First-principles data

CuAlTe2 (R3m) / LAK / DOS near EF (about ±0.2 eV) 0.064 states/eV per atom
ordered Mg0.4Cd0.4Hg0.2Te (Cm, #8), -2% equibiaxial strain in (001) / PET-MAD-S 1.6 (machine-learned potential) / cell volume per atom 34.0 Å3/atom
silicon(IV) bromide (SiBr4) (C2/c, #15), at a pressure of 8 GPa / PBEsol+D3 / cell volume per atom 22.7 Å3/atom [observed: SiBr4 (P21/c) at ambient pressure: volume = 33.91 Å³/atom (147 K, diffraction)]
ordered BiSbSe1.5Te1.5 (P2/m, #10) / rVV10 / enthalpy of formation -0.22 eV per atom
HfSc2Cu (P4/mmm) / RPA@PBEsol (remark: doubtful: it includes the strain energy of another functional's geometry) / enthalpy of formation -0.10 eV per atom
C7H3AtN4 (P21, #4), at a pressure of 1.5 GPa / RS-DDH / calculated direct band gap 3.883 eV
Y2MnS4 (Fd-3m), +1% uniaxial strain along [001] / PET-OMat-S (machine-learned potential) / strain energy 0.380 meV per atom / axial stress under uniaxial loading (tensile positive) 0.516 GPa
Ti2Mn2Ir2GaSi (C222), spins parallel / DFT-PBEsol / cell volume per atom 12.9 Å3/atom